compound; symmetry; case; method; remark; result; experimental value
Ga7Al8BiSb16; P1; -; r²SCAN, harmonic; -; "lowest optical phonon at Γ (negative if imaginary) by r2SCAN 38 cm⁻¹; highest phonon at Γ without the LO shift by r2SCAN 318 cm⁻¹; lowest phonon among the waves that double the cell (negative if imaginary) by r2SCAN 30 cm⁻¹; most imaginary phonon (negative, or 0 if there is none) by r2SCAN 0 cm⁻¹; top of the phonon spectrum by r2SCAN 324 cm⁻¹; mean phonon frequency by r2SCAN 165 cm⁻¹"; -
Li2ZnSi; P63/mmc; -; r2SCAN meta-GGA; -; volume 15.6 Å³/atom; Li2ZnSi (P-3m1): volume = 16.06 Å³/atom (diffraction)
Na2Pd3O4; Immm; (100) slab, atoms: as cut; r²SCAN+rVV10; -; "semilocal ionisation energy 4.64 eV; semilocal electron affinity 4.03 eV"; -
Ag8Zn4In; C2/m; -; r2SCAN meta-GGA; -; "shear modulus 21 GPa; Young's modulus 58 GPa"; -
LaBi3Te6; C2/m; -; r2SCAN meta-GGA; -; bulk modulus 18 GPa; -
ordered In0.5Ga0.5Bi; I-42d; -; r2SCAN meta-GGA; -; volume 35.2 Å³/atom; -
Ca9Ge5; P63/m; (0001) slab; r2SCAN meta-GGA; on (0001), C next to Ca, H to Ge; energy of CH4's fragments side by side in r2SCAN 0.17 eV; -
SrCd2Sb2; P-3m1; -; r²SCAN+rVV10; -; formation energy -0.64 eV/atom; -